First-principles data

Within PBE, ordered Ta₀.₂₅Nb₀.₇₅Co₂ (space group R3m) (-0.8% uniaxial strain along [0001]) is found to have a density of states within about 0.4 eV of the Fermi energy of 1.544 states/eV per atom, a spin polarization near the Fermi level of -4.64 %, a largest single-site spin moment (m_max) of 0.214 μB, a total energy per atom referenced to zero strain of 0.990 meV/atom and an applied uniaxial stress (σ > 0 for tension) of -2.800 GPa.
La₃NbO₇ (space group Cmcm) (+1% biaxial strain in the (001) plane) was studied in PBE, where its hole conductivity effective mass (directional harmonic mean) equals 2.308 mₑ, its total energy per atom referenced to zero strain equals 1.985 meV/atom and its mean in-plane normal stress in the tension-positive convention equals 2.223 GPa.
Within PBEsol, Ga₄N₃P (space group P3m1) is found to have a volume per atom of 13.3 Å³ per atom.
RuNiAl₂ (space group P4/mmm) (at 6 GPa) was studied in vdW-DF, where its density of states within about 0.2 eV of the Fermi energy equals 0.336 states/eV per atom.
ordered W₀.₅Mo₀.₅N (space group P-3m1) (-0.5% biaxial strain in the (0001) plane) was studied in PBEsol, where its theoretical energy band gap equals 0.00 eV.
Within r2SCAN, ZrTa3C4 (space group R-3m) is found to have a volume per atom of 11.5 Å³ per atom.
tetragonal ZrO₂ (-2.4% biaxial strain in the (001) plane) was studied in HSE06, where its theoretical direct gap E_g,dir equals 6.013 eV. When ZrO2 (tetragonal, P42/nmc) is measured, the smallest direct gap is 5.87 eV (film, nanostructure, 5 nm layers in Al2O3 nanolaminate, Al2O3 absorption subtracted, optical transmission and reflection).
alpha-ZrNCl (space group Pmmn) was studied in LDA (VWN) (remark: doubtful), where its conduction-band effective mass equals 0.49 mₑ.
Within GFN1-xTB (tight binding), pyrite-type RuO₂ is found to have an energy relative to the rutile phase of 89.14 meV/atom.
Within SCAN, Ta₃C₂ (space group P6₃/mmc) (remark: doubtful: it includes the strain energy of another functional's geometry) is found to have an E_form of -0.35 eV atom⁻¹.
Within LDA+SOC, ordered SnS₁.₅Se₀.₅ (space group P2₁/m) (remark: doubtful: it includes the strain energy of another functional's geometry) is found to have an energy relative to the ordered P2/m structure of -1.328 meV/atom.
ordered Mg₀.₅Zn₀.₅Te (space group P3m1) was studied in PBEsol, where its volume per atom equals 30.6 Å³ per atom.
TaVN₂ (space group Imm2) was studied in PET-OMAD-S (machine-learned potential), where its arithmetic mean of the Voigt and Reuss shear moduli equals 224.0 GPa and its Young's modulus (Voigt–Reuss–Hill average) equals 542.0 GPa.
Ti₂TaNbCo₈ (space group R3m) was studied in MACE-MPA-0 (machine-learned potential), where its E_form equals -0.25 eV atom⁻¹.
WCrO₄ (space group Cmmm) (+1.5% uniaxial strain along [001]) was studied in PBE, where its total magnetic moment per atom equals 0.00 μ_B/atom.
Within PBE, alpha-Zr (space group P6₃/mmc) (+1% uniaxial strain along [0001], other dimensions held) (remark: without LO-TO splitting) is found to have a highest phonon wavenumber at q = 0 (without LO–TO splitting) of 140 cm⁻¹.
GeS₂ (space group P4₂/nmc) (-4.5% biaxial strain in the (001) plane, other dimensions held) was studied in PBE+D3(BJ), where its mean nearest-neighbor separation equals 2.212 angstrom, its minimum first-shell coordination distance d_min of S equals 2.212 angstrom and its longest S bond length in the first coordination shell equals 2.212 angstrom.
Sn₂CGe (space group R3m) was studied in revPBE, where its density of states within about 0.2 eV of the Fermi energy equals 0.189 states/eV per atom and its mean carrier speed at the Fermi energy equals 4.472 10⁵ m/s.
GaAlP2 (space group Pmc21) (+1.12% shear strain between [010] and [001]) was studied in PBE, where its mean nearest-neighbor separation equals 2.379 angstrom, its minimum first-shell coordination distance d_min of Ga equals 2.380 angstrom and its longest Ga bond length in the first coordination shell equals 2.394 angstrom.
Within PBEsol, AuBSi (space group P6₃/mmc) is found to have an E_form of 0.46 eV atom⁻¹.
Within PBEsol, Hf₄Ru₂BN (space group P-3m1) (remark: doubtful: it includes the strain energy of another functional's geometry) is found to have an E_form of -0.74 eV atom⁻¹.
CoNi₂Fe (space group I-4m2) was studied in EAM (force field), where its volume per atom equals 11.1 Å³ per atom.
FeVO₄ (space group Cmmm) was studied in LDA, where its volume per atom equals 8.9 Å³ per atom. Measurements on FeVO4 (Cmcm) find a volume of 11.86 Å³/atom (diffraction).
ZrMoTi₂Si₄ (space group Pmmm) was studied in PET-OMat-S (machine-learned potential), where its lowest zone-centre optic mode frequency (negative when imaginary) equals -123.6 cm⁻¹.
A-La₂O₃ (at 3 GPa) was studied in HSE06@PBE, where its theoretical energy band gap equals 5.77 eV. Measurements on La2O3 (P-3m1) at ambient pressure find a band gap of 5.7 eV.
Within PET-OMat-S (machine-learned potential), Nb₂TiN₃ (space group P2/m) is found to have a volume per atom of 10.6 Å³ per atom.
H₄SnN₂F₂ (space group C2/m) was studied in rev-vdW-DF2, where its volume per atom equals 9.5 Å³ per atom. Measurements on H4SnN2F2 (C2/m) find a volume of 9.46 Å³/atom (293 K, diffraction).
MgZn₂Te₃ (space group P6₃mc) was studied in PBEsol, where its volume per atom equals 29.7 Å³ per atom.
Se (space group P3121) was studied in r²SCAN+D3(BJ) (remark: doubtful: it relaxed to a cell whose proportions differ from the given one's by over 8%), where its volume per atom equals 26.9 Å³ per atom. In experiments on Se (P3121), the volume is 26.10 Å³/atom (diffraction).
Within r2SCAN, SnSi₁₁ (space group P3m1) (-0.75% biaxial strain in the (0001) plane) is found to have a density of states within about 0.4 eV of the Fermi energy of 0.059 states/eV per atom, a total energy per atom referenced to zero strain of 1.650 meV/atom and a mean in-plane normal stress in the tension-positive convention of -1.685 GPa.
RuRh (space group Cmmm) (on the lattice of RuAg) was studied in LAK, where its density of states within about 0.2 eV of the Fermi energy equals 1.245 states/eV per atom, its mean carrier speed at the Fermi energy equals 4.838 10⁵ m/s, its spin polarization near the Fermi level equals -9.63 % and its largest single-site spin moment (m_max) equals 1.462 μB.
Within MACE-MPA-0 (machine-learned potential), WMo₂N₃ (space group C2/m) is found to have a bulk modulus B of 431 GPa.